Simulation summary

In the lab, As2Ca2Cd (Cmc21) shows a band gap of 1.0 eV (UV/vis absorption).
Q: What does HSE06 hybrid DFT give for orthorhombic As2Ca2Cd in Cmc21?
A: The theoretical band gap is 1.57 eV.

Q: What does HSE06 hybrid DFT give for hexagonal TKPP (K4P2O7) in P63/mmc?
A: The theoretical band gap is 5.44 eV.

Task: estimate the r²SCAN+rVV10 result for rhombohedral BiSb3Te3 in R-3m.
Answer: theoretical band gap 0.00 eV

Q: What does HSE06 hybrid DFT give for monoclinic As2CaHfO8 in C2/m?
A: The theoretical band gap is 5.44 eV.

Q: What does DD-r²SCANH with spin-orbit coupling give for orthorhombic rubidium platinocyanide (Rb2Pt(CN)4) in Imma?
A: The theoretical band gap is 5.22 eV.

Task: estimate the DD-r²SCANH with spin-orbit coupling result for cubic La3O12Sb5 in I-43m.
Answer: theoretical band gap 5.09 eV

Q: What does GW (G0W0@r²SCAN) give for rhombohedral BiSe3Y in R3m (start: r²SCAN)?
A: The theoretical band gap is 1.74 eV.

Task: estimate the r2SCAN meta-GGA result for monoclinic AgGaMgTe3 in Cm.
Answer: theoretical band gap 0.58 eV

Task: estimate the DD-RSH-CAM with spin-orbit coupling result for cubic ordered Ge0.125Si0.875 in P-43m.
Answer: theoretical band gap 0.91 eV

Q: What does HSE06 hybrid DFT give for Zn3BeO4 in I-42m?
A: The theoretical band gap is 3.39 eV.

Q: What does HSE06 hybrid DFT give for monoclinic As2Mo2O12Sr in P21/c?
A: The theoretical band gap is 4.34 eV.

Task: estimate the HSE06 hybrid DFT result for HfSe2S in P-1.
Answer: theoretical band gap 1.12 eV

Q: What does HSE06 hybrid DFT give for monoclinic Se5Te in C2?
A: The theoretical band gap is 1.37 eV.

Q: What does DD-r²SCANH with spin-orbit coupling give for cubic ordered Mg0.25Zn0.75Se in P-43m?
A: The theoretical band gap is 3.08 eV.

Task: estimate the r²SCAN+rVV10 result for hexagonal ordered Ba1.5Sr1.5SbN in P63/mmc.
Answer: theoretical band gap 0.97 eV

Task: estimate the HSE06 hybrid DFT result for monoclinic Cu2HgS3SnTe in Cm.
Answer: theoretical band gap 0.54 eV